r²SCAN gives CaTi₂Rh₃ (space group P4/mmm) a volume of 16.6 Å³/atom.
r²SCAN gives NdPt (space group Pnma) a volume of 24.1 Å³/atom. Experiment gives NdPt (Cmcm) a volume of 23.51 Å³/atom (diffraction).
r²SCAN predicts that MgTi₂C (space group R3̄m) has a volume of 15.3 Å³/atom.
r²SCAN predicts that Au2CuIn (space group I-4m2) has a volume of 16.9 Å³/atom.
r²SCAN predicts that SrPdCuSbAs (space group P4/nmm) has a volume of 21.3 Å³/atom.
r²SCAN predicts that Cu₅Au (space group Amm2) has a volume of 12.6 Å³/atom.
r²SCAN predicts that Ti₄Mo₂C₃Sb₃ (space group C2/c) has a volume of 14.9 Å³/atom.
r²SCAN gives lithium terbium tetraphosphate (space group C2/c) a volume of 12.3 Å³/atom. Experiment gives LiTbP4O12 (C2/c) a volume of 12.45 Å³/atom (293 K, diffraction).
r²SCAN predicts that Ba3SrAu4 (space group Im-3m) has a volume of 30.7 Å³/atom.
r²SCAN predicts that La₃Zn₂Ge (space group P3̄m1) has a volume of 26.5 Å³/atom.
r²SCAN gives CaPt₂Al₃ (space group C2/m) a volume of 18.2 Å³/atom.
r2SCAN+U+rVV10 predicts that CuFeBr₄ (space group C222₁) has a volume of 28.3 Å³/atom.
r²SCAN gives Cr2Ru2N (space group R-3m) a volume of 11.2 Å³/atom.
r2SCAN+rVV10 predicts that K₂In₃GaI₆ (space group C2/m) has a volume of 40.7 Å³/atom.
r2SCAN+U+rVV10 gives K₃Na₃VI₈ (space group R3̄m) a volume of 38.6 Å³/atom.
r²SCAN gives La₆ZnGa₅ (space group Immm) a volume of 26.9 Å³/atom.